Sc3In3Sn2GeAl3 (No. 2)
functional: rev-vdW-DF2
remark: doubtful: it includes the strain energy of another functional's geometry
ΔH_f: -0.30 eV/atom

ordered Ti2Ge0.5Si0.5 (No. 97)
functional: RPA@r2SCAN
ΔH_f: -0.62 eV/atom

PdSi (palladium monosilicide) (No. 129)
functional: MS1
ΔH_f: -0.47 eV/atom
experiment: PdSi (Pnma): formation enthalpy = -57.7 kJ/mol (298 K)

TaAg3Zn2 (P4/mmm)
functional: HSE06
ΔH_f: 0.11 eV/atom

ordered AlAs0.8Sb0.2 (No. 160)
functional: HSE06
ΔH_f: -0.53 eV/atom

MgCaAsBr (No. 129)
functional: optB88-vdW
ΔH_f: -1.41 eV/atom

PdFe8 (I4/mmm)
functional: optB88-vdW
remark: doubtful: it includes the strain energy of another functional's geometry
ΔH_f: 0.04 eV/atom

K2AuCuTe2 (C2/m)
functional: PET-OMat-S+D3(BJ) (machine-learned potential)
ΔH_f: -0.53 eV/atom

PdHf (No. 129)
functional: MACE-MPA-0 (machine-learned potential)
ΔH_f: -0.68 eV/atom
experiment: PdHf (Cmcm): formation enthalpy = -134.8 kJ/mol (high-temperature mixing calorimetry at 1400 K)

Cu2YBaGe2 (No. 164)
functional: MS2
remark: doubtful: it includes the strain energy of another functional's geometry
ΔH_f: -0.57 eV/atom

ordered Ba0.5Ca0.5Si2 (No. 164)
functional: r²SCAN
ΔH_f: -0.41 eV/atom

AlIn2NAs2 (No. 8)
functional: vdW-DF3-opt2
ΔH_f: -0.26 eV/atom

ZrNaS2 (No. 166)
functional: HSE06
ΔH_f: -1.65 eV/atom

LuVSe4 (I41/a)
functional: SevenNet-l3i5 (machine-learned potential)
ΔH_f: -0.90 eV/atom

Al5IrRh4 (No. 123)
functional: LDA
remark: doubtful: it includes the strain energy of another functional's geometry
ΔH_f: -1.07 eV/atom

ZnIrF6 (R-3)
functional: LDA
remark: doubtful: it includes the strain energy of another functional's geometry
ΔH_f: -1.92 eV/atom

Ca3Se2Te (No. 164)
functional: r²SCAN
ΔH_f: -2.17 eV/atom

Li4RbCsCl6 (No. 12)
functional: TPSS
remark: doubtful: it includes the strain energy of another functional's geometry
ΔH_f: -1.91 eV/atom

Al2Hf3B4 (No. 155)
functional: OFR2
ΔH_f: -0.54 eV/atom

Pb2ZnBr5Cl (No. 8)
functional: r²SCAN
ΔH_f: -1.17 eV/atom

ordered Mg2NBr0.5I0.5 (No. 166)
functional: PET-MAD-S 1.6 (machine-learned potential)
ΔH_f: -1.02 eV/atom

Zr2InScB4 (No. 65)
functional: rMS-RPBEl
ΔH_f: 0.14 eV/atom

Ga3Pd2 (No. 164)
functional: SCAN
remark: doubtful: it includes the strain energy of another functional's geometry
ΔH_f: -0.60 eV/atom

Ti6Nb2PdPt3 (I4mm)
functional: optB88-vdW
remark: doubtful: it includes the strain energy of another functional's geometry
ΔH_f: -0.59 eV/atom